DFT results

At the PBE+D3(BJ) level, Hf substituting for Sn in 2H-SnS2 [P-3m1] (1 in 9) shows an energy of substitution of -2.82 eV. At the HSE06@PBE level, a (11-20) slab of SiGe [R-3m] (H-terminated 7.9 Å slab) shows a calculated direct band gap of 1.815 eV. At the PBE level, a neutral In vacancy (site 1 of 2) in AlInP2 [P3m1] (32-atom supercell, referenced to the pure elements) (remark: doubtful) shows a formation energy of 3.62 eV. According to HSE06, ZnCd3Se4 [P-43m] has a calculated bandgap energy of 1.88 eV. According to PBE, a (001) slab of AgZr2 [I4/mmm] (11.9 Å slab) has a density of states within about 0.2 eV of the Fermi energy of 1.289 states/eV per atom. According to r2SCAN, a neutral Sb vacancy (site 2 of 2) in In4PSb3 [Pmm2] (calculated in a cell of 32 atoms) has an average outward displacement of the defect's nearest neighbors of -0.112 angstrom and a largest host-atom relaxation distance of 0.725 angstrom. At the HSE06@PBE level, Hf3SSe5 [Cm] shows a calculated bandgap energy of 1.15 eV. At the r2SCAN level, NiPtFe6 [P-6m2] shows a density of states within about 0.4 eV of the Fermi energy of 0.800 states/eV per atom, a spin polarisation in the vicinity of the Fermi level of -66.74 % and a maximum spin magnetic moment on a single atom of 2.994 μ_B. At the PBE+D3(BJ) level, an ultrathin sheet of HfSSe [C2/m] (1-layer) shows a cleaving energy of 0.40 J/m². According to PBEsol, Sn2Cr [P6_222] has a cell volume per atom of 19.6 Å3/atom. When Sn2Cr (Fddd) is measured, the volume is 19.68 Å³/atom (diffraction). At the PBE level, a (110) slab of theta-Al2O3 (11.4 Å slab) shows a surface energy of 1.86 J/m². As measured, Al2O3 (phase not stated) has a mean surface energy of 0.905 J/m² (face). According to PBEsol, a (10-10) slab of Sn2CuAu [P-3m1] (3.7 Å slab) has a work function of 4.35 eV. According to r2SCAN, LiNa3C2O6 [Cm] (remark: doubtful: it includes the strain energy of another functional's geometry) has a formation energy referenced to the C2/m phases of Na2CO3 and Li2CO3 of 26.74 meV per atom. At the LAK level, a (001) slab of AlLiO2 [P4_12_12] (6.3 Å slab) shows a conduction band minimum below the vacuum level of 2.33 eV. According to PBEsol, a Co-on-Al substitution in AlInMgO4 [Imma] (sublattice concentration 1/4) (remark: doubtful) has an energy of substitution of 5.20 eV. At the PBE level, the (11-20) surface of NiFe [P-6m2] (8.6 Å film) (remark: doubtful) shows a spin polarisation in the vicinity of the Fermi level of -75.42 %.